DFT results

r2SCAN+rVV10 gives Ag2GaInTe4 (I-4) a formation energy from the elements of -0.3 eV atom⁻¹.
r²SCAN predicts that B4VY (Pbam) has a formation energy from the elements of -0.8 eV atom⁻¹.
r2SCAN+rVV10 gives LiNdO6Ti2 (Pmc21) a formation energy from the elements of -3.4 eV atom⁻¹.
r2SCAN+rVV10 predicts that AlNd3Se6 (Cmc21) has a formation energy from the elements of -1.9 eV atom⁻¹.
r²SCAN predicts that Hf4MgN5 (I4/m) has a formation energy from the elements of -1.8 eV atom⁻¹.
r²SCAN predicts that B12KSm (Fm-3m) has a formation energy from the elements of -0.4 eV atom⁻¹.
r2SCAN+U gives LaMnO6SrTa (Pc) a formation energy from the elements of -3.3 eV atom⁻¹.
r²SCAN predicts that α-Al11La3 has a formation energy from the elements of -0.4 eV atom⁻¹. Measurements on Al11La3 (Immm) find a formation enthalpy of -574 kJ/mol, or -0.425 eV per atom (give or take 0.021, by direct calorimetry).
PBEsol predicts that CaGe2Mn2 (I4/mmm) has a formation energy from the elements of -0.3 eV atom⁻¹.
r²SCAN predicts that Sc6SbSe5 (C2/m) has a formation energy from the elements of -1.7 eV atom⁻¹.
r2SCAN+U predicts that NbVO4 (C2/m) has a formation energy from the elements of -2.8 eV atom⁻¹.
r²SCAN predicts that Ba2Bi2Pb (Immm) has a formation energy from the elements of -0.9 eV atom⁻¹.